First-principles data

mBJ gives ScIn3O6 in Cm a m_e* of 0.36 m_0.

DFT (PBEsol) gives rhombohedral Al1 As2 La1 O6 in #146 (7.5 GPa) an a-axis lattice constant of 5.621 Å, a lattice constant c of 13.14 Å, a ρ of 5.703 g cm⁻³, a mean nearest-neighbour distance of 1.917 Å and a mean radius of the first coordination shell around the arsenic site of 2.056 Å.

DFT (PBE) predicts that Li2Co3TaO8 in R-3m has an elastic constant C13 of 79.89 GPa, an elastic constant C33 of 235.7 GPa, an elastic constant C44 of 54.41 GPa, a ν_VRH of 0.298, a longitudinal wave velocity of the polycrystalline aggregate of 6.083 km/s and a v_t (polycrystal) of 3.264 km/s.

DFT (PBEsol) gives LuLaTa2O8 in P2 (remark: doubtful) a directionally averaged hole effective mass (harmonic mean) of 2.342 m_0.

DFT (r2SCAN) predicts that monoclinic Sn6 Ti1 W1 in #12 has a near-Fermi-level density of states (DOS, window half-width ≈ 0.2 eV) of 0.686 states/eV per atom, a spin polarization near the Fermi level of 21.01 % and a maximum local spin moment of 1.090 μ_B.

DFT (LDA) gives rhombohedral Bi1 Sb1 Sn1 Te4 in #160 a lowest optical phonon frequency at Γ (imaginary shown as negative) of 23.93 cm-1.

r2SCAN+rVV10 gives NaY2CuS4 in Cmcm a formation energy from the elements of -1.95 eV per atom.

DFT (PBE) predicts that monoclinic N3 Sc2 Y1 in #12 ((001) biaxial strain, ε = +1.5%) has a lowest optical phonon frequency at Γ (imaginary shown as negative) of 123.2 cm-1.

r2SCAN+D4 gives a sheet of Bi5SbTe9 an E_vac − E_CBM of 4.41 eV.

PBE+D4 gives γ-GaSe in #160 a volume per atom of 24.0 Å³/atom. In experiments on GaSe (P63/mmc), the volume is 24.13 Å³/atom (diffraction).

DFT (PBE) gives monoclinic ordered In0.6Ga0.4 in #12 a ρ of 6.732 g cm⁻³, a mean nearest-neighbour distance of 3.104 Å, an a-axis lattice constant of 16.44 Å, a b-axis lattice constant of 4.317 Å, a lattice constant c of 3.391 Å and a conventional-cell β of 97.33 deg.

GLLB-SC predicts that tetragonal ordered Hf0.5Ti0.5O2 in #119 ((001) biaxial strain, ε = -0.75%) has a computed band-gap energy of 4.42 eV. Measurements on Hf0.5Ti0.5O2 (orthorhombic, Pbcn) find an optical gap of 3.42 eV (film, annealed, indirect allowed transition, XPS Hf:Ti 0.38:0.62, optical absorption).

DFT (r2SCAN) predicts that trigonal Co2 Ni1 in #164 has a volume per atom of 10.6 Å³/atom.

DFT (PBE) gives orthorhombic Fe1 Mn1 Ni2 P2 in #31 (under uniaxial strain of -1% in the [100] direction) a maximum first-shell bond length around manganese of 2.377 Å and an avg. transverse strain ε_T of 0.389 %.

DFT (PBEsol) gives tetragonal TlInTe2 in #140 a m_e* of 0.17 m_0.

revPBE+D3 predicts that rhombohedral ordered Mg0.5Zn0.5O in #160 (biaxially strained by +2.4% in the (0001) plane, cell otherwise fixed) has a strain energy E_s of 11.60 meV per atom and an average in-plane stress (σ_xx + σ_yy)/2 (tensile > 0) of 5.881 GPa.

GW (G0W0 from PBE) gives rutile TiO2 in #136 (6 GPa) a computed E_g (direct) of 3.221 eV. Experimentally, TiO2 (rutile, P42/mnm) at ambient pressure has a smallest direct gap of 3.2 eV.

DFT (PBE) gives orthorhombic Al1 Ga1 N1 P1 in #25 ((010) biaxial strain, ε = -1%) an a-axis lattice constant of 3.477 Å, a b-axis lattice constant of 3.593 Å, a lattice constant c of 4.901 Å, a ρ of 3.844 g cm⁻³, a mean nearest-neighbour distance of 2.072 Å and a minimum first-shell distance around N of 1.960 Å.

DFT (LDA) predicts that trigonal Al1 Ga1 In1 N3 in #156 has a directionally averaged hole effective mass (harmonic mean) of 0.531 m_0.

DFT (PBE) gives orthorhombic Ga2 Pt2 Sr1 Ti1 in #44 (0.5 GPa) an a-axis lattice constant of 3.793 Å, a b-axis lattice constant of 8.575 Å, a lattice constant c of 7.359 Å, a ρ of 9.228 g cm⁻³, a mean nearest-neighbour distance of 2.683 Å and a minimum first-shell distance around Sr of 3.137 Å.

DFT (PBEsol) gives L12 SnPt3 in Pm-3m a near-Fermi-level density of states (DOS, window half-width ≈ 0.2 eV) of 0.295 states/eV per atom and a mean carrier speed at the Fermi energy of 3.118 10⁵ m/s.

PET-OMat-S (machine-learned potential) gives BaSrHfTiO6 in F-43m (+3.6% biaxial strain in the (110) plane, other dimensions held) a strain energy E_s of 32.25 meV per atom and an average in-plane stress (σ_xx + σ_yy)/2 (tensile > 0) of 8.912 GPa.

DFT (PBE) gives Mn6FeNi in Pm-3 (remark: doubtful) a ρ of 8.614 g cm⁻³, a mean nearest-neighbour distance of 2.260 Å, an a-axis lattice constant of 4.407 Å and an average distance from the Mn site to its 14 nearest neighbors of 2.561 Å.

hybrid DFT (HSE06) gives BaSnHfZrO6 in I-4 a computed E_g (direct) of 3.699 eV.